Calculated properties

GGA-PBEsol gives PdAuGaSb (palladium gold gallium antimonide) (space group P3m1) a density of 10.56 g/cm³, a mean distance to the nearest neighbour of 2.660 Å, a lattice constant a of 4.001 Å, a lattice constant c of 5.613 Å and a mean distance from the Ga site to its 6 nearest neighbours of 2.674 Å.
GGA-PBEsol gives WTiC$_{2}$ (tungsten titanium carbide) (space group Pmm2) a density of 10.20 g/cm³, a mean distance to the nearest neighbour of 2.164 Å, a lattice constant a of 2.780 Å, a lattice constant b of 2.928 Å, a lattice constant c of 5.115 Å and a mean distance from the Ti site to its 6 nearest neighbours of 2.221 Å.
GGA-PBEsol gives TaWMoC$_{2}$ (tantalum tungsten molybdenum carbide) (space group R3m) a density of 13.61 g/cm³, a mean distance to the nearest neighbour of 2.134 Å, a lattice constant a of 3.056 Å, a lattice constant c of 21.94 Å and a mean distance from the W site to its 6 nearest neighbours of 2.181 Å.
GGA-PBEsol gives lanthanum nickel borocarbide (LaNi$_{2}$B$_{2}$C) (space group I4/mmm) a density of 7.053 g/cm³, a mean distance to the nearest neighbour of 1.886 Å, a lattice constant a of 3.744 Å, a lattice constant c of 9.742 Å and a mean distance from the La site to its 4 nearest neighbours of 2.647 Å. Experimentally, LaNi2B2C (I4/mmm) has a = 3.801 Å (298 K).
GGA-PBEsol predicts that Al$_{3}$BN$_{4}$ (space group Cm) has a density of 3.297 g/cm³, a mean distance to the nearest neighbour of 1.731 Å, a lattice constant a of 10.86 Å, a lattice constant b of 2.990 Å, a lattice constant c of 5.178 Å and a β of the conventional cell of 117.7 °.
r²SCAN predicts that alpha-Sn (space group Fd-3m) (-2.4% uniaxial strain along [110]) has a density of 5.632 g/cm³, a mean distance to the nearest neighbour of 2.826 Å, a shortest distance from Sn to its first shell of neighbours of 2.826 Å, a longest distance from Sn to its first shell of neighbours of 2.841 Å and a mean transverse strain of 0.628 %. When unstrained Sn (grey tin (cubic), Fd-3m) is measured, the density is 5.81 g/cm³ (293 K, X-ray lattice constants).
GGA-PBEsol predicts that antiperovskite CdCNi$_{3}$ has a density of 9.048 g/cm³, a mean distance to the nearest neighbour of 2.061 Å, a lattice constant a of 3.806 Å and a mean distance from the Cd site to its 12 nearest neighbours of 2.692 Å. When it is measured, a = 3.844 Å (powder).
GGA-PBEsol predicts that B2 AuY (space group Pm-3m) has a density of 10.61 g/cm³, a mean distance to the nearest neighbour of 3.074 Å, a lattice constant a of 3.550 Å and a mean distance from the Y site to its 8 nearest neighbours of 3.074 Å. In experiments on it, a = 3.559 Å (CsCl type, 298 K).
GGA-PBEsol gives TiMo2B6 (space group R-3m) a density of 6.593 g/cm³, a mean distance to the nearest neighbour of 1.941 Å, a lattice constant a of 5.252 Å, a lattice constant c of 9.635 Å, a mean distance from Mo to its 12 nearest neighbours of 2.375 Å and a mean distance from Ti to its 12 nearest neighbours of 2.380 Å.
r²SCAN gives BaCu$_{2}$O$_{2}$ (barium copper oxide) (space group I4/mmm) a density of 7.241 g/cm³, a mean distance to the nearest neighbour of 2.334 Å, a lattice constant a of 3.457 Å, a lattice constant c of 11.37 Å and a mean distance from the O site to its 4 nearest neighbours of 2.203 Å.
GGA-PBEsol predicts that hcp elemental rubidium has a density of 1.637 g/cm³, a mean distance to the nearest neighbour of 4.940 Å, a lattice constant a of 4.997 Å, a lattice constant c of 8.020 Å and a shortest distance from Rb to another atom of 4.940 Å. In the lab, Rb (body-centered cubic, Im-3m) shows a density of 1.532 g/cm³.
GGA-PBEsol gives Rb$_{4}$ClF$_{3}$ (space group Pm-3m) a density of 3.423 g/cm³, a mean distance to the nearest neighbour of 2.975 Å, a lattice constant a of 5.950 Å, a mean distance from Cl to its 6 nearest neighbours of 2.975 Å and a mean distance from F to its 6 nearest neighbours of 2.975 Å.